Computed values

Cd2SSe (P-4m2); Stillinger-Weber (force field); shear modulus (VRH average): 35.94 GPa; E_Hill: 89.14 GPa; elastic stiffness constant C11: 107.6 GPa; elastic stiffness constant C12: 26.48 GPa; elastic stiffness constant C13: 37.37 GPa; elastic stiffness constant C33: 96.96 GPa
clinopyroxene magnesium metagermanate (C2/c, no. 15); vdW-DF; calculated lowest direct bandgap: 2.634 eV [experimental value: MgGeO3 (Pbca): optical gap 5.68 eV (polycrystal, 295 K, diffuse reflectance)]